First-principles data

Ni2B6O11 (P3121) / r2SCAN+U / atomic volume: 7.7 Å³ per atom
cubic YPd2Cd (Fm-3m, cubic) / DFT (PBE) / mass density: 8.79 g/cm³ / decomposition energy (negative if stable): -12 meV atom⁻¹ / cohesive energy of the solid: 3.82 eV atom⁻¹ / DOS at E_F: 0.51 per eV per atom
orthorhombic Cs5V2As4 (I222, orthorhombic) / r2SCAN+rVV10 / mass density: 4.28 g/cm³ / decomposition energy (negative if stable): 36 meV atom⁻¹ / cohesive energy of the solid: 2.95 eV atom⁻¹
SrB2O3F2 (P63cm) / G0W0@r2SCAN / theoretical difference between the direct and fundamental G0W0 band gaps without excitonic effects: 0.03 eV
Be3MnN3 (Cmcm) / DFT (r2SCAN) / theoretical band-gap energy: 0.23 eV
rhombohedral NaZr2VSe4 (R-3m, rhombohedral) / r2SCAN+rVV10 / atomic volume: 20.5 Å³ per atom
orthorhombic LiAlSi2O6 (Fmm2, orthorhombic) / DFT (r2SCAN) / atomic volume: 16.4 Å³ per atom [experiment: LiAlSi2O6 (C2/c): volume = 9.73 Å³/atom (297 K, diffraction)]
monoclinic AlTeBr (P2_1/c, monoclinic) / hybrid DFT (HSE06) / theoretical band-gap energy: 3.63 eV